GFN1-xTB (tight binding) run on rutile (TiO2) finished: relative total energy (P63/mmc phase taken as zero) = -131.4 meV/atom
r²SCAN run on Ga4AlP2As3 (Imm2), -2.4% biaxial strain in the (010) plane finished: cell volume per atom = 21.0 A^3/atom
N12 run on Fe5PtPdNi3 (P4mm) finished: magnetic moment per atom = 1.56 Bohr magnetons per atom
PBEsol run on AgC2N3 (Cmcm), +1% uniaxial strain along [001] finished: CBM effective mass = 0.39 m_e
r²SCAN run on Li2GeO3 (Cmc21), on the lattice of Li2SiO3 finished: calculated minimum direct band gap = 4.653 eV [measured: unstrained Li2GeO3 (Cmc21): optical gap = 6.0 eV]
PBEsol run on PbHgSe2 (I-42d) finished: density = 6.966 g/cm3, mean nearest-neighbour distance = 2.739 Å, lattice constant a = 6.528 Å, cell length c = 12.66 Å, average of the 4 shortest interatomic distances from the Pb site = 2.935 Å
HSE03+SOC run on TiRh2Al5 (Cm), +1.6% strain applied along the [001] axis finished: N(E) within ~0.2 eV of E_F = 0.401 states/eV per atom
PBEsol run on CaS2O5 (C2/c) finished: ΔH_f = -1.83 eV/atom